Calculated properties

At the r2SCAN+rVV10 level, CsLi₄Cl₅ (I-4) shows a volume of 23.7 Å³ per atom.
According to DFT (PBE), Ni₂Ru (Immm) has a volume of 11.9 Å³ per atom.
At the r2SCAN+U level, BaNiO₂ (Fdd2) shows a volume of 15.4 Å³ per atom. When BaNiO2 (Cmcm) is measured, the volume is 15.66 Å³/atom (diffraction).
At the r2SCAN meta-GGA level, VO(AsO₄) (Cc) (spin-unpolarized) shows a volume of 13.1 Å³ per atom. In experiments on VO(AsO4) (P21/c), the volume is 11.92 Å³/atom (298 K, diffraction).
At the r2SCAN meta-GGA level, Ba2La2Cu4O9 (P4mm) shows a volume of 14.1 Å³ per atom.
At the r2SCAN meta-GGA level, EuAuAs (P6₃/mmc) shows a volume of 23.6 Å³ per atom.
At the r2SCAN+U level, LaFeIrO₆ (P2₁/m) shows a volume of 13.0 Å³ per atom.
At the DFT (PBE) level, LiYbAs (P63/mmc) shows a volume of 20.0 Å³ per atom.
At the r2SCAN meta-GGA level, NaLiSc₂O₄ (Imma) shows a volume of 10.9 Å³ per atom.
According to r2SCAN meta-GGA, NaAgF₃ (Cc) has a volume of 14.4 Å³ per atom.
At the r2SCAN meta-GGA level, Eu₃BN₂Br₃ (R-3m) shows a volume of 26.8 Å³ per atom.
According to r2SCAN+U, CoTa₂O₆ (Fddd) has a volume of 12.6 Å³ per atom. In experiments on CoTa2O6 (P42/mnm), the volume is 11.43 Å³/atom (diffraction).
At the HSEsol level, K₂NaInAs₂ (Ibam) shows a volume of 28.6 Å³ per atom. Measurements on it find a volume of 29.26 Å³/atom (diffraction).
According to r2SCAN meta-GGA, ScRh₂Al (R-3m) has a volume of 14.8 Å³ per atom.
According to r2SCAN+D4, Cu2O(SO4) (C2/m) has a volume of 11.7 Å³ per atom. Measurements on it find a volume of 11.94 Å³/atom (diffraction).
At the r2SCAN meta-GGA level, Mg2Ag5Ga3 (I4/m) shows a volume of 17.1 Å³ per atom.